Calculated properties

Within AM05, Mg2CuAlSe4 [I-42m] is found to have a lowest ω$_{opt}$(Γ) (< 0 if imaginary) of 63.29 cm^-1. When unstrained HgSe (F-43m) is measured, the highest zone-centre phonon is 133 cm⁻¹ (90 K, Raman scattering). zinc-blende HgSe [F-43m] (-1.5% uniaxial strain along [111]) was studied in PBEsol+D3(BJ) (remark: without LO-TO splitting), where its ω$_{max}$(Γ) equals 139 cm^-1. monoclinic V$_6$C$_5$ [No. 12] was studied in PET-OMAD-S (machine-learned potential), where its bulk modulus K equals 244 GPa. rock-salt lead(II) sulfide (uniaxial strain ε = -0.5% along [110]) was studied in HSE06, where its lowest ω$_{opt}$(Γ) (< 0 if imaginary) equals 34.71 cm^-1. Within HSE06, Zr6Ti4AgAu [I4/mmm] is found to have a heat of formation of -0.06 eV atom⁻¹. Within PBEsol, AuCu$_6$Zn [No. 123] (keeping the NiCu$_6$Zn lattice) is found to have an electronic DOS in a window of about ±0.2 eV centered on the Fermi energy of 0.250 states/eV per atom. Si$_3$C [No. 164] (+3% strain along [11$\bar{2}$0], no Poisson relaxation) was studied in MEAM (force field), where its strain energy equals 9.580 meV per atom and its uniaxial stress (tension positive) equals 6.777 GPa. In experiments on unstrained BN (cubic, F-43m), the band gap is 6.4 eV. Within non-SCC DFTB (tight binding), zinc-blende boron nitride (uniaxial strain ε = -1.2% along [001]) is found to have a computed band gap of 8.79 eV. Within r2SCAN+SOC, Cu$_2$Ga$_3$ [No. 164] is found to have an electronic DOS in a window of about ±0.2 eV centered on the Fermi energy of 0.357 states/eV per atom. Pb [Fm-3m] was studied in HSE06, where its electronic DOS in a window of about ±0.2 eV centered on the Fermi energy equals 0.415 states/eV per atom and its ⟨v$_F$⟩ equals 17.09 10⁵ m/s. ZnSnSb2 [I-42d] was studied in vdW-DF-C09, where its V/N equals 32.0 Å³/atom. Within PBEsol+U, ZnCd2HgS4 [P-42m] is found to have a V/N of 23.2 Å³/atom. beta-barium hexafluorozirconate was studied in HSE06, where its longest Zr bond length in the first coordination shell equals 2.236 Å. Within HSE06+BSE, elpasolite Cs$_2$KAlF$_6$ is found to have an E$_B$ of the lowest-lying direct exciton of 1.326 eV and a refractive index at 589 nm including excitonic effects of 1.550. Ga$_2$AlN$_3$ [No. 119] (+1.6% strain along [110], no Poisson relaxation) was studied in LAK, where its strain energy equals 1.999 meV per atom and its uniaxial stress (tension positive) equals 4.556 GPa. Within spline MEAM (force field), titanium [No. 191] (uniaxial strain ε = +1.2% along [1$\bar{1}$00]) is found to have a lowest ω$_{opt}$(Γ) (< 0 if imaginary) of 130.2 cm^-1.